First-principles data

r2SCANh gives rock-salt MnO an Eg (r2SCANh) of 2.67 eV and a difference between the direct and fundamental band gaps (r2SCANh) of 0.62 eV. In the lab, MnO (Fm-3m) shows a band gap of 3.6 eV (manganosite). r2SCANh gives KMnRuBr6 (P312) an Eg (r2SCANh) of 1.45 eV and a difference between the direct and fundamental band gaps (r2SCANh) of 0.04 eV. r2SCANh gives VCl3 (P-1) an Eg (r2SCANh) of 2.22 eV and a difference between the direct and fundamental band gaps (r2SCANh) of 0.00 eV. As measured, VCl3 (R-3) has a band gap of 2.08 eV (film, 1 layer, 4.3 K, scanning tunnelling spectroscopy).